Computed values

Compound, Symmetry, Case, experiment, Method, Remark, Result
SbS2, C2/m, -, -, PET-MAD-S 1.6+D3(BJ) (machine-learned potential), -, volume 23.9 Å³/atom
cubic NbAg7, Fm-3m, -, -, r2SCAN, -, energy of formation 0.35 eV/atom
In2Fe2STe3, P3m1, -, -, vdW-DF-cx, -, net moment 0.61 μB/atom
hexagonal Mg2Lu2O5, P63/mmc, -, -, r2SCAN, -, hole mass (harmonic mean over directions) 1.637 m_e; median energy of the optical transitions 9.711 eV
inverse Heusler Mn2CoGe, -, "biaxial ε_∥ = -0.75%, (001) plane", "unstrained Mn2CoGe (F-43m): saturation moment per atom = 0.7475 μB (polycrystal, 5 K, SQUID)", WC, -, net moment 0.75 μB/atom
rhombohedral LuYAsSb, R3m, in the unit cell of LaYAsSb, -, r2SCAN, -, elastic constant C33 93.32 GPa; elastic constant C44 38.83 GPa; Poisson's ratio (Hill average) 0.166; longitudinal speed of sound in a polycrystal 3.797 km/s; transverse speed of sound in a polycrystal 2.403 km/s; elastic Debye temperature 253.9 K
trigonal TaNbNi4, P-3m1, -, -, PBEsol, without LO-TO splitting, top optical phonon 391 cm-1
triclinic AlS2, P-1, -, -, DSH, -, calculated band gap 3.29 eV